First-principles data

With DFT (PBE), we obtain for NiTi$_2$B$_2$ [Cmcm, No. 63] a volume of 10.6 Å³ per atom.
With MACE-MPA-0 (machine-learned potential), we obtain for ZrSi$_2$O$_6$ [C222, No. 21] a volume of 17.5 Å³ per atom.
With r2SCAN meta-GGA, we obtain for Al$_2$ScLaO$_6$ [I-42m, No. 121] a volume of 10.2 Å³ per atom.
Calculations on Sn2Si3Ge5 [Cm] (+2.4% biaxial strain in the (100) plane) with PET-OMAD-S (machine-learned potential) yield a volume of 24.6 Å³ per atom.
Calculations on IrNa$_4$O$_4$ [I4/m, No. 87] with MACE-MPA-0 (machine-learned potential) yield a volume of 13.9 Å³ per atom.
Calculations on ZnVAs [C2, No. 5] with MACE-MPA-0 (machine-learned potential) yield a volume of 14.6 Å³ per atom.
Calculations on Nb$_2$CN [P4/mmm, No. 123] with DFT (PBE) yield a volume of 11.0 Å³ per atom.
Calculations on VHfSe$_4$ [P-3m1, No. 164] with PBE+D3(BJ) yield a volume of 21.5 Å³ per atom.
Calculations on Mo3ReS8 [P-6m2] with PBE+D3(BJ) yield a volume of 17.1 Å³ per atom.
Calculations on CsCl-type AlIr with revTPSS yield a volume of 13.4 Å³ per atom.
Calculations on rubidium hexafluorobismuthate [R-3, No. 148] with SevenNet-l3i5 (machine-learned potential) yield a volume of 18.8 Å³ per atom. In the lab, RbBiF6 (R-3) shows a volume of 16.93 Å³/atom (diffraction).
Calculations on cubic cesium lead bromide with DFT (PBEsol) yield a volume of 40.4 Å³ per atom. Experimentally, CsPbBr3 (Pm-3m) has a volume of 40.45 Å³/atom (diffraction).